How well do first-principles methods describe orthorhombic CsPbBr3 (Pnma)?

Volume: lab: 39.83 Å³/atom (diffraction); 39.66 Å³/atom (293 K, diffraction) | calculated: RPBE 45.17 Å³/atom; vdW-DF-cx 39.26 Å³/atom; SevenNet-0 (machine-learned potential) 40.77 Å³/atom; PBE0 41.14 Å³/atom; LDA 34.21 Å³/atom; optPBE-vdW 39.03 Å³/atom; PBEsol+D3 36.22 Å³/atom; BEEF-vdW 41.71 Å³/atom; SevenNet-0+D3(BJ) (machine-learned potential) 37.56 Å³/atom; PBE 40.43 Å³/atom; HSE06 39.59 Å³/atom; PBEsol 36.71 Å³/atom; r2SCAN 38.48 Å³/atom; MACE-MPA-0 (machine-learned potential) 40.81 Å³/atom
Static dielectric constant: lab: 20.5 (MHz dielectric measurement) | calculated: r2SCAN 21.3; r²SCAN and r²SCAN+rVV10 11.5; BLYP 75.6; PBE 28; r²SCANh 23.2; revPBE+D3 19.5; PBE0 31.7; r²SCAN+D4 19.3; PBEsol 18.7; r²SCAN+D3 18.4; HSE06+D3 17.6; HSEsol 21; HSE06 31; r²SCAN+rVV10 16.6
Bulk modulus: lab: 15.5 GPa; 17.5 GPa (orthorhombic perovskite, 300 K, high-pressure synchrotron powder XRD); 15 GPa (orange 3D perovskite, single crystal, high-pressure single-crystal XRD) | calculated: PBE0 18 GPa; r²SCAN+rVV10, Reuss's bound, as under hydrostatic pressure 18.1 GPa; AM05 17.2 GPa; BLYP 15 GPa; MS2 19.2 GPa; HSE06 18 GPa; r2SCAN 18.9 GPa; PBE+D3 18.3 GPa; PBE 17.1 GPa; r²SCAN+D4 19.3 GPa; r²SCANh 18.8 GPa; HSEsol 19.3 GPa; PBEsol 15.23 GPa; r²SCAN+D4, Reuss's bound, as under hydrostatic pressure 18.7 GPa
Density: lab: 4.86 g/cm³ (orthorhombic); 4.87 g/cm³ (orthorhombic, 300 K) | calculated: PBEsol 5.245 g/cm³; PBE 4.76 g/cm³; r²SCAN+rVV10 4.92 g/cm³; HSE06 4.87 g/cm³; r2SCAN 5.005 g/cm³
Young's modulus: lab: 15.8 GPa | calculated: r²SCANh 18.8 GPa; vdW-DF-cx 17.7 GPa; PBE 17.5 GPa; revPBE+D3 16.1 GPa; revTPSS 17.8 GPa; r²SCAN0 19.2 GPa; PBE+D3 17.1 GPa; r2SCAN 18.8 GPa; HSEsol 19.1 GPa; PBEsol 18.2 GPa; BEEF-vdW 16.8 GPa; HSE06 18.6 GPa; HSE06+D3 18.3 GPa; PBE0 18.5 GPa